Crystal	Symmetry	Case	experiment	Functional	Theoretical electronic band gap [eV]
ScAgCu2F8	I-4	-	-	HSE06	2.92
B2SbAs	P3m1	-	-	HSE06	1.21
2H-TaS2	P63/mmc	-1.2% uniaxial strain along [1-100]	-	HSE06+D3(BJ)	0.00
Mg2Ni2Al	Immm	-	-	r²SCAN	0.00
Pb3O4	P2_1/c	with the lattice vectors of Sn3O4	unstrained Pb3O4 (red lead, P42/mbc): band gap 2.25 eV	rVV10	1.84
stannite Ag2ZnSiSe4	I-42m	-1.5% biaxial strain in the (001) plane, other dimensions held	-	r²SCAN	0.90
CaGeC2O6	R-3	-	-	HSE06	4.91
In4GaAs5	R-3m	-	In0.8Ga0.2As (alloy, zinc blende, F-43m): band gap 0.55 eV (film, 77 K, photoluminescence)	PBEsol	0.00
RbLiCuAs	P21/m	+3% biaxial strain in the (001) plane, other dimensions held	-	HSE06	1.30
Mo4ZrN4	I4/m	-	-	HSE12s	0.00
ZrTiMo2Si2	Pmn2_1	with the lattice vectors of HfZrMo2Si2	-	r²SCAN	0.00
AgSbTe2	R-3m	-	AgSbTe2 (alloy, Fm-3m): optical gap 0.38 eV (295 K, infrared diffuse reflectance onset)	HSE12	0.00
CoAu3In3Sn	Pmm2	NSP calculation	-	LDA	0.00
Mg2MnBr6	R-3	-	-	GW (G0W0 from HSE06)	6.13
Ca2Al2Te5	P-3m1	-	-	HSE03	0.89
Mo2Se3Te	P-1	P-1 order with 41% unlike pairs	Mo2Se3Te (alloy, P63/mmc): optical gap 1.42 eV (1 layer, photoluminescence peak)	optB88-vdW	0.00
Mn4Co8ZnIn3	Pm-3m	-	-	HISS	0.00
In2Ga2P2AsSb	C2	-	-	HSE06	0.93
CI2Se4	Pna2_1	at 6 GPa	-	HISS	2.26
Hg2Cd2S3Se	Pmm2	-	-	CAM-B3LYP	3.55
CsIn4I5	R-3m	-	-	r²SCAN	1.72
Mo2O3	R-3c	-	-	HSE06	0.00
AgAlSe2	P4_2/m	-	AgAlSe2 (chalcopyrite, I-42d): band gap 2.55 eV	OFR2	2.50
K3Ag3SbAs	R3m	at 1.5 GPa	-	HSE06	1.78
Ba4Zr3TiO12	P4/mmm	at 6 GPa	-	LDA	1.86
AgZn2GaO4	Fmm2	-	-	HSE06	1.62
Y2Ru3Ag	R-3m	-	-	r²SCAN	0.00
Ge2TeS3	C2	+0.5% axial strain in the [010] direction	-	r²SCAN	1.89
LaAu2Si2	P4/nmm	-	-	HISS	0.00
double perovskite MgLa2GeO6	-	-3% biaxial strain in (0001), no Poisson relaxation	-	DD-PBE0	6.32
RuIrCu2Al2	Fmm2	-	-	HSE06	0.00
Sr4TeSe3	P4/mmm	-	-	CAM-B3LYP	5.57